Computed values

Crystal, Symmetry, System, Method, Volume [Å³/atom], experiment
NiAs-type SnPt, P6₃/mmc, -, r2SCAN, 20.2, volume = 19.81 Å³/atom (diffraction)
AuCuAl2, P3m1, -, r2SCAN, 15.2, -
rock salt ScS, Fm-3m, -, LDA, 16.7, volume = 17.23 Å³/atom (diffraction)
ZnSiN₂, P3m1, at 3 gigapascals, LDA, 10.1, -
VFeSb, F-43m, at 8 GPa, PBEsol, 15.0, -
zinc-blende GaAs, F-43m, -1.2% uniaxial strain along [110], r2SCAN, 22.6, unstrained GaAs (F-43m): volume = 22.59 Å³/atom (diffraction)
O3-RhNaO₂, R-3m, biaxially strained by +1% in the (11-20) plane, PET-OMat-S (machine-learned potential), 11.3, unstrained RhNaO2 (R-3m): volume = 10.75 Å³/atom (diffraction)
antiperovskite AlTi₃C, -, biaxially strained by -2.25% in the (001) plane, r2SCAN+rVV10, 13.9, -
geikielite (TiMgO₃), -, -, PET-OMat-S (machine-learned potential), 10.5, volume = 10.26 Å³/atom (diffraction)
yuanjiangite (SnAu), -, at 4 gigapascals, MACE-MPA-0 (machine-learned potential), 22.7, SnAu (P63/mmc) at ambient pressure: volume = 22.35 Å³/atom (diffraction)
ZnBeS₂, P3m1, biaxially strained by +1.5% in the (0001) plane, PET-MAD-S 1.6 (machine-learned potential), 17.4, -
NbHf₃C₄, Pm-3m, -, LDA, 11.7, -
AlBNSb, R3m, -, PBEsol, 14.4, -
rock-salt CaS, Fm-3m, +1.6% biaxial strain in the (111) plane, PBE+D3, 23.2, unstrained CaS (Fm-3m): volume = 23.03 Å³/atom (diffraction)
2H-SnS₂, P-3m1, -1.5% strain applied along the [1-100] axis, PBE+D3(BJ), 22.4, -
sphalerite-type CdTe, -, biaxially strained by -2% in the (001) plane, LDA, 32.2, unstrained CdTe (F-43m): volume = 34.01 Å³/atom (diffraction)
ceria (CeO₂), -, -, PBEsol, 13.1, "volume = 13.19 Å³/atom (295 K, diffraction)"
SrGaSnH, P3m1, -, PBEsol, 21.2, volume = 22.59 Å³/atom (diffraction)
HfSi2, Fddd, -, PET-OMat-S (machine-learned potential), 16.3, HfSi2 (Cmcm): volume = 16.23 Å³/atom (diffraction)
alpha-GeTe, R3m, -2% biaxial strain in the (0001) plane, r2SCAN, 27.5, unstrained GeTe (Fm-3m): volume = 27.27 Å³/atom (diffraction)
Zn₂STe, R3m, biaxially strained by +0.75% in the (0001) plane, MACE-MPA-0+D3(BJ) (machine-learned potential), 23.9, -
AlGaBAs₃, P3m1, biaxially strained by +3% in the (11-20) plane, PBEsol, 20.6, -
PbS, P4₂/mmc, -, PET-MAD-S 1.6 (machine-learned potential), 32.6, PbS (Fm-3m): volume = 26.15 Å³/atom (diffraction)
TlO₄Cl, F-43m, -, PBE, 19.8, volume = 18.36 Å³/atom (diffraction)